Simulation summary

formula & symmetry & case & method & volume [Å³ per atom] & measured \\
\hline
Ni4SiGe3 & Pm & -2% biaxial strain in the (001) plane & DFT-r2SCAN & 12.7 & - \\
wurtzite CdTe & P63mc & at 0.5 GPa & PET-OMat-S (machine-learned potential) & 35.8 & CdTe (F-43m) at ambient pressure: volume = 34.01 Å³/atom (diffraction) \\
VSnTe4 & P2/m & - & PBE+D3(BJ) & 27.5 & - \\
Ba2TiVO6 & P4/mmm & - & DFT-PBEsol & 12.2 & - \\